Benchmark for Ba2NiTeO6 (R-3m)

Volume: calculated: DFT (PBE) 14.38 Å³/atom; PBE+U 14.36 Å³/atom; r²SCAN+U 13.99 Å³/atom; r2SCAN meta-GGA 13.94 Å³/atom | measured: 13.87 Å³/atom (diffraction)
Lattice constant a: calculated: PBE+U 5.863 Å | measured: 5.797 Å (diffraction); 5.787 Å (trigonal R-3m perovskite-like, ceramic, temperature-dependent powder XRD)
Curie-Weiss temperature: calculated: r²SCAN+U -75 K | measured: -128 K (along c, from the magnetic susceptibility, on a single crystal)
Lattice constant c: calculated: PBE+U 28.95 Å | measured: 28.547 Å (trigonal R-3m perovskite-like, ceramic, temperature-dependent powder XRD); 28.595 Å (diffraction)
Néel temperature: calculated: r²SCAN+U 5.4 K | measured: 8.6 K (roughly, by magnetometry, on a polycrystal)